First-principles data

Ag₂In₂GeSe₆ in #9
functional: HSE06+D3
calculated band gap: 1.36 eV
measured: band gap = 1.62 eV (100 K, optical absorption edge)